{"formula": "FeLa2LiO6", "sg": "R-3, No. 148", "xc": "LDA+U", "remark": "not the ground state", "me* [m_e]": 1.39}
{"formula": "Na2AgTlF6", "sg": "R3", "case": "-2% biaxial strain in the (11-20) plane", "xc": "r2SCAN meta-GGA", "me* [m_e]": 0.61}
{"formula": "K3NaNb4O12", "sg": "Im-3m, No. 229", "xc": "AK13", "remark": "doubtful", "me* [m_e]": 0.47}
{"formula": "NS", "sg": "P2_1/c, No. 14", "xc": "r2SCAN+D3(BJ)", "remark": "doubtful", "me* [m_e]": 2.25}
{"formula": "Cl6PbSi", "sg": "Fm-3m, No. 225", "xc": "DFT-LDA", "me* [m_e]": 0.30}
{"formula": "orthorhombic tridymite (O2Si)", "sg": "C222_1, No. 20", "case": "+2% strain along [100], no Poisson relaxation", "observed": "O2Si (amorphous): electron mass 0.5 m_e (film, tunnelling effective mass, thermally grown thin oxide, Fowler-Nordheim tunnelling)", "xc": "WC", "me* [m_e]": 1.41}
{"formula": "Cd2HgMg3Te6", "sg": "Cm, No. 8", "case": "+3% strain along [100], no Poisson relaxation", "xc": "r2SCAN meta-GGA", "me* [m_e]": 0.14}
{"formula": "C10H10F6IN2P", "sg": "C2/m, No. 12", "xc": "r2SCAN+D3(BJ)", "remark": "doubtful", "me* [m_e]": 2.44}
{"formula": "O3SrTi", "sg": "I4/m, No. 87", "case": "under biaxial strain of +2% in the (001) plane, other dimensions fixed", "observed": "O3SrTi (Pm-3m): electron mass 1.8 mₑ (roughly, a density-of-states mass, at light doping, below 9 K, from the electronic specific heat, on Nb-doped single crystals)", "xc": "DFT (PBEsol)", "remark": "doubtful", "me* [m_e]": 2.03}
{"formula": "C22H24S2", "sg": "P-1, No. 2", "case": "under 1.5 GPa", "xc": "GAM", "remark": "doubtful", "me* [m_e]": 4.92}
{"formula": "F2Xe", "sg": "I4/mmm, No. 139", "case": "under uniaxial strain of -0.75% in the [001] direction", "xc": "HSE06+D3", "me* [m_e]": 1.32}
{"formula": "C6H3F3", "sg": "C2/c, No. 15", "case": "under 3 GPa", "xc": "HSE06+D3(BJ)", "me* [m_e]": 2.59}
{"formula": "alpha-rhombohedral B", "case": "+1.6% strain along [11-20], no Poisson relaxation", "observed": "unstrained B (β-rhombohedral, R-3m): electron mass 4.5 m_e", "xc": "DFT (PBEsol)", "remark": "doubtful", "me* [m_e]": 0.69}
{"formula": "C8H26Al2N4", "sg": "P-1, No. 2", "case": "under 3 GPa", "xc": "r2SCAN+D3(BJ)", "me* [m_e]": 1.22}
{"formula": "O3S", "sg": "P-42_1c, No. 114", "case": "under 4 GPa", "xc": "r2SCAN+rVV10", "me* [m_e]": 0.71}
{"formula": "wurtzite-derived Mg2N3P", "case": "+2.4% (100) biaxial strain", "xc": "mBEEF", "me* [m_e]": 0.39}
{"formula": "LaNa2S4Y", "sg": "I-4m2, No. 119", "xc": "r2SCAN meta-GGA", "me* [m_e]": 0.45}
{"formula": "F6HgMgRb2", "sg": "Fm-3m, No. 225", "xc": "PBEsol+D3", "me* [m_e]": 0.55}
{"formula": "C4H10N2O4", "sg": "Pccn", "xc": "r2SCAN+D3(BJ)", "me* [m_e]": 2.99}
{"formula": "Ba4O7SSn2", "sg": "C2/m, No. 12", "xc": "DFT (PBEsol)", "me* [m_e]": 0.44}
{"formula": "In4S3Se", "sg": "Cm, No. 8", "xc": "r2SCAN+D3(BJ)", "me* [m_e]": 0.15}
{"formula": "BaBiCl5ILi", "sg": "P1, No. 1", "xc": "DFT-LDA", "me* [m_e]": 0.72}
{"formula": "ClF3K2Pd", "sg": "Amm2, No. 38", "xc": "LMBJ", "remark": "doubtful", "me* [m_e]": 4.63}
{"formula": "Pb3STeSe", "sg": "C2/m", "case": "+2.4% biaxial strain in the (100) plane", "xc": "AM05", "remark": "doubtful: the gap is so narrow that the bands may be inverted", "me* [m_e]": 0.14}
{"formula": "Ag2Mo2O7", "sg": "P-1, No. 2", "case": "-1% (100) biaxial strain", "xc": "r2SCAN+rVV10", "me* [m_e]": 2.54}
{"formula": "hexagonal CdTe", "case": "shear strain of +2.4% between the [11-20] and [1-100] directions", "observed": "unstrained CdTe (zincblende, F-43m): electron mass 0.11 m_e (300 K)", "xc": "mTASK", "me* [m_e]": 0.13}
{"formula": "Rb2S4SeTe", "sg": "P1, No. 1", "case": "under uniaxial strain of -1.2% in the [001] direction", "xc": "DFT (PBEsol)", "me* [m_e]": 0.88}
{"formula": "Ba2O6ScTa", "sg": "P4/mmm, No. 123", "xc": "r2SCAN meta-GGA", "remark": "doubtful", "me* [m_e]": 0.47}
{"formula": "C7H7NO2S4", "sg": "P2_1/c, No. 14", "case": "under 2 GPa", "xc": "HSE06+D3", "me* [m_e]": 2.62}
{"formula": "Be2S7Zn5", "sg": "R3m, No. 160", "case": "+2% (0001) biaxial strain", "xc": "DFT (PBEsol)", "me* [m_e]": 0.23}
{"formula": "C18H8N4O2", "sg": "C2/m, No. 12", "case": "under 1 GPa", "xc": "rVV10", "remark": "doubtful", "me* [m_e]": 1.26}
{"formula": "AsB4P2Sb", "sg": "P3m1, No. 156", "xc": "r2SCAN meta-GGA", "remark": "doubtful: the gap is so narrow that the bands may be inverted", "me* [m_e]": 0.36}